Fe$_3$Li$_4$NbO$_{12}$ (P2), neutral Li monovacancy (site 4 of 4), 40-atom cell by r²SCAN (remark: not the ground state) -> computed widest gap near the Fermi level 0.279 eV, computed gap between filled and empty levels 0.279 eV
Ag$_2$F$_7$InMg (Imma), Al-on-In substitution, 1 in 4 by r²SCAN -> computed widest gap near the Fermi level 1.873 eV, computed gap between filled and empty levels 1.873 eV
BeGeHgSe$_4$ (I$\bar{4}$) by RS-DDH -> computed widest gap near the Fermi level 1.659 eV, computed gap between filled and empty levels 1.659 eV
chalcopyrite cadmium germanium arsenide, Pt-on-Ge substitution, 1 in 8 by TASK -> computed widest gap near the Fermi level 0.284 eV, computed gap between filled and empty levels 0.000 eV [measured: undoped CdGeAs2 (I-42d): band gap 0.57 eV]
Cd$_3$HgSe$_4$ (Pm) by DD-RSH-CAM -> computed widest gap near the Fermi level 1.420 eV, computed gap between filled and empty levels 1.420 eV
PtSe (P4$_2$/m), neutral Ne interstitial defect, 32-atom cell by B3PW91 -> computed widest gap near the Fermi level 1.149 eV, computed gap between filled and empty levels 1.149 eV
cadmium silicon phosphide chalcopyrite by DD-r2SCANH -> computed widest gap near the Fermi level 2.103 eV, computed gap between filled and empty levels 2.103 eV [measured: band gap 2.2 eV]
Mg2ZnN2 (C2/m) by HSE06 -> computed widest gap near the Fermi level 1.709 eV, computed gap between filled and empty levels 1.709 eV
RbCu2Br3 (Cmcm), neutral Cu interstitial, 24-atom cell by r2SCAN+D3(BJ) -> computed widest gap near the Fermi level 0.946 eV, computed gap between filled and empty levels 0.042 eV
MgIn2O4 (Imma), Ge substituting for In (6-fold site), 1 in 8 by HSE06 -> computed widest gap near the Fermi level 2.571 eV, computed gap between filled and empty levels 0.000 eV
CsLiMnTe2 (I-4m2) by HSE06 (remark: not the ground state) -> computed widest gap near the Fermi level 2.351 eV, computed gap between filled and empty levels 2.351 eV, largest spin moment on one atom 4.628 μB
Sr2Zr3O8 (C2/m), H substituting for O (site 1 of 3), 1 in 16 by r²SCAN -> computed widest gap near the Fermi level 3.786 eV, computed gap between filled and empty levels 0.228 eV
AlAs$_3$In$_4$P$_2$ (Imm2), S-on-P substitution (next to 4 In), 1 in 6 by BEEF-vdW -> computed widest gap near the Fermi level 0.275 eV, computed gap between filled and empty levels 0.000 eV
Ba$_2$O$_6$SnTi (Fm$\bar{3}$m), Pb-on-Ba substitution, 1 in 8 by mTASK -> computed widest gap near the Fermi level 4.089 eV, computed gap between filled and empty levels 4.089 eV
chalcopyrite CuAlS2 (I-42d), B substituting for Al, 12.5% B by HSE06 -> computed widest gap near the Fermi level 3.220 eV, computed gap between filled and empty levels 3.220 eV [measured: undoped CuAlS2 (I-42d): band gap 3.5 eV (optical absorption and thermoreflectance)]
Ge$_5$Nb$_4$Pt$_5$ (P1) by DD-RSH-CAM -> computed widest gap near the Fermi level 1.146 eV, computed gap between filled and empty levels 1.146 eV